Computed values

Sn3Ge4C in R3m | MACE-MPA-0 (machine-learned potential) | cell volume per atom 24 Å3/atom
Pd7Ag6 in R-3m, No. 166 | DFT (PBEsol) | cell volume per atom 16 Å3/atom
RuIrCuAl in P4mm, No. 99 | r2SCAN+D3(BJ) | cell volume per atom 13 Å3/atom
Mn2Fe5 in P-1, No. 2 | DFT (r2SCAN) | cell volume per atom 13 Å3/atom
TiCoAl in Cmcm | MACE-MPA-0 (machine-learned potential) | cell volume per atom 14 Å3/atom
Ta5Pd in P-1, No. 2 | SevenNet-0 (machine-learned potential) | cell volume per atom 18 Å3/atom
zinc monoselenide in P4/nmm, No. 129 | r2SCAN+rVV10+SOC | cell volume per atom 22 Å3/atom; vs observed: ZnSe (F-43m): volume = 22.55 Å³/atom (diffraction)
Sc2Ga3AlN6 in C2/m | DFT (PBEsol) | cell volume per atom 10 Å3/atom
AgCuAl4 in P3m1 | DFT (PBEsol) | cell volume per atom 15 Å3/atom
Sc2SbTe in R-3m, No. 166 | DFT (r2SCAN) | cell volume per atom 26 Å3/atom
Ni4Co3In3 in P2/m, No. 10 | DFT (PBEsol) | cell volume per atom 14 Å3/atom
U3RuRh2Sn3 in P-6, No. 174 | PET-OMat-S (machine-learned potential) | cell volume per atom 21 Å3/atom
BaInAs in Pnma, No. 62 | DFT (PBEsol) | cell volume per atom 31 Å3/atom
Cu3Sc2InO6 in C2/m, No. 12 | DFT (PBEsol) | cell volume per atom 13 Å3/atom
Ag2Al in P2/m | PET-MAD-S 1.6 (machine-learned potential) | cell volume per atom 17 Å3/atom
W3Ta3Al2 in Pmm2, No. 25 | PET-OMAD-S (machine-learned potential) | cell volume per atom 16 Å3/atom
ordered Ba0.25Ca0.75O in Pm-3m, No. 221 | SevenNet-0 (machine-learned potential) | cell volume per atom 17 Å3/atom
YNi2Zn in Pmma, No. 51 | r2SCAN+rVV10 | cell volume per atom 16 Å3/atom
MnGa3 in Fmmm, No. 69 | DFT (PBEsol) | cell volume per atom 14 Å3/atom
Na5AgAs2S8 in Pm | DFT (PBEsol) | cell volume per atom 25 Å3/atom
ordered Mg0.5Zn0.5S0.75Se0.25 in P4/mmm, No. 123 | DFT (PBEsol) | cell volume per atom 17 Å3/atom
Sr2Ag2ZrS5 in C2/m, No. 12 | SevenNet-0+D3(BJ) (machine-learned potential) | cell volume per atom 22 Å3/atom
Hf4Ru3Ir in I4/mmm, No. 139 | DFT (r2SCAN) | cell volume per atom 17 Å3/atom
MgAgInSe2S in Cm, No. 8 | DFT (r2SCAN) | cell volume per atom 26 Å3/atom